Calculated properties

Crystal; Symmetry; Case; Functional; V/N [A^3/atom]; lab value
4H-Ge; No. 194; at 3 GPa; DFT (PBE); 22.9; Ge (Fd-3m) at ambient pressure: volume 22.64 Å³/atom (298 K, diffraction)